Calculated properties

LuScTa2O8 in Cm, -3% uniaxial strain along [100] | PET-MAD-S 1.6 (machine-learned potential) | volume: 14 Å³/atom
wurtzite GaN in P63mc, hexagonal, ε_biax = -1% in the (0001) plane | PET-MAD-S 1.6 (machine-learned potential) (remark: without LO-TO splitting) | top optical phonon: 690 cm-1; vs experiment: unstrained GaN (P63mc): highest zone-centre phonon = 692 cm⁻¹ (300 K, inelastic x-ray scattering)
CdCl2 in R-3m, +4.5% shear strain between [1-100] and [0001] | r²SCAN+D3(BJ) | energy relative to the unstrained cell: 1.030 meV/atom | shear stress: 0.273 GPa
WTi3Si4 in Pmm2, orthorhombic, under uniaxial strain of -0.5% in the [001] direction | r²SCAN | volume: 15 Å³/atom